{"formula": "CaCu5-type LaCo₅", "case": "uniaxial strain ε = -1% along [11̄00]", "xc": "PET-OMat-S (machine-learned potential)", "energy relative to the unstrained cell [meV/atom]": 0.263, "uniaxial stress, positive in tension [GPa]": -0.696}
{"formula": "WMo₃S₈", "sg": "Imm2, orthorhombic", "case": "uniaxial strain ε = +0.75% along [100]", "xc": "DFT (LDA)", "computed band gap [eV]": 0.72}
{"formula": "potassium tetrabromoplatinate(II)", "sg": "P4/mmm, tetragonal", "case": "+2.4% isotropic strain within the (001) plane", "xc": "PET-OMat-S (machine-learned potential)", "volume [Å³ per atom]": 37.5}
{"formula": "TaMoS₄", "sg": "P6̄m2, hexagonal", "xc": "DFT (LDA)", "elastic constant C33 [GPa]": 76.85, "elastic constant C44 [GPa]": 17.80}
{"formula": "Ge₂TeSe", "sg": "Pmc2₁, orthorhombic", "case": "+1.2% isotropic strain within the (001) plane", "xc": "rVV10", "remark": "without LO-TO splitting", "top optical phonon [cm⁻¹]": 197}
{"formula": "LiAgClBr", "sg": "P4/mmm", "case": "+1.2% biaxial strain in the (100) plane", "xc": "DFT-PBE", "energy relative to the unstrained cell [meV/atom]": 0.761, "mean in-plane stress, positive in tension [GPa]": 0.592}
{"formula": "CuCdZn₄O₆", "sg": "Cm, monoclinic", "xc": "DFT-r2SCAN", "computed band gap [eV]": 0.00}
{"formula": "Al₃PAs₂", "sg": "P3m1, trigonal", "case": "+1.2% isotropic strain within the (0001) plane", "xc": "DFT-HSE06", "computed smallest direct gap [eV]": 2.794}
{"formula": "BeLa2Sb2Te", "sg": "P-6m2", "xc": "rev-vdW-DF2", "mean electron mass [electron masses]": 0.53}
{"formula": "In₄BP₃As₂", "sg": "R3m, rhombohedral", "xc": "DFT-PBEsol", "density [g/cm³]": 4.987, "mean distance to the nearest neighbour [Å]": 2.415, "lattice constant a [Å]": 4.046, "lattice constant c [Å]": 50.22, "mean distance from the B site to its 4 nearest neighbours [Å]": 2.311}
{"formula": "BN", "sg": "F-43m", "xc": "DFT (LDA)", "shear modulus (Hill average) [GPa]": 405.2, "Young's modulus (Hill average) [GPa]": 905.3, "elastic constant C11 [GPa]": 820.6, "elastic constant C12 [GPa]": 180.7, "elastic constant C44 [GPa]": 474.7, "observed": "shear modulus = 409 GPa (cubic, isotropic average), Young's modulus = 847 GPa (cubic), C11 = 820 GPa (cubic, 298 K), C12 = 190 GPa (cubic (c-BN)), C44 = 480 GPa (cubic)"}
{"formula": "CuGaSn₂O₆", "sg": "R3, rhombohedral", "xc": "DFT-r2SCAN", "remark": "doubtful: it includes the strain energy of another functional's geometry", "energy of formation [eV per atom]": -1.62}
{"formula": "Au₄NCl", "sg": "I4̄m2, tetragonal", "case": "pressure: 16 GPa", "xc": "DFT-r2SCAN", "volume [Å³ per atom]": 16.5}
{"formula": "TaNbP2", "sg": "P-6m2", "case": "+2.25% biaxial strain in the (0001) plane", "xc": "revPBE", "mean Fermi velocity [10⁵ m/s]": 3.518}
{"formula": "yttrium trialuminide", "sg": "Fm3̄m, cubic", "xc": "rev-vdW-DF2", "lowest optical phonon at the zone centre (negative if imaginary) [cm⁻¹]": 143.0}
{"formula": "WNbSi4", "sg": "C2/m", "xc": "BLYP", "energy of formation [eV per atom]": -0.06}
{"formula": "GaAl₂Sb₃", "sg": "Imm2, orthorhombic", "xc": "PET-OMAD-S (machine-learned potential)", "energy relative to the Cm order [meV/atom]": 0.345}
{"formula": "Ga2BP3", "sg": "Imm2", "case": "at 10 GPa", "xc": "DFT-PBEsol", "mean electron mass [electron masses]": 0.32}
{"formula": "AlPN2", "case": "sheet, -0.8% biaxial strain in its plane", "xc": "PBE+D4", "mean electron mass [electron masses]": 0.33}
{"formula": "B1 silver chloride", "case": "+0.5% isotropic strain within the (001) plane", "xc": "GW (G0W0 from LDA)", "computed band gap [eV]": 2.31, "observed": "unstrained AgCl (Fm-3m): band gap = 3.29 eV (indirect)"}
{"formula": "EuMnGaAl₂", "sg": "Pnma, orthorhombic", "xc": "PBE+U", "lattice constant a [Å]": 8.407, "lattice constant b [Å]": 4.185, "lattice constant c [Å]": 11.25}
{"formula": "TiMoS₂Te₂", "sg": "P6̄m2, hexagonal", "case": "+1.5% isotropic strain within the (0001) plane", "xc": "rev-vdW-DF2", "strain normal to the (0001) plane [%]": -1.410}
{"formula": "α-tungsten", "xc": "DFT-PBE", "density of states within about 0.2 eV of the Fermi level [states/eV per atom]": 0.448, "mean Fermi velocity [10⁵ m/s]": 8.018, "shear modulus (Hill average) [GPa]": 148.5, "Young's modulus (Hill average) [GPa]": 383.3, "elastic constant C11 [GPa]": 513.0, "elastic constant C12 [GPa]": 200.6, "observed": "shear modulus = 160.2 GPa (295 K, Voigt-Reuss-Hill average of ultrasonic elastic constants), Young's modulus = 400 GPa (bulk), C11 = 501 GPa (bcc, single crystal, 298 K), C12 = 198 GPa (bcc, single crystal, 298 K)"}
{"formula": "CaF2-type PtGa₂", "case": "same cell size and shape as PtAl₂", "xc": "DFT-r2SCAN", "elastic constant C44 [GPa]": 29.28}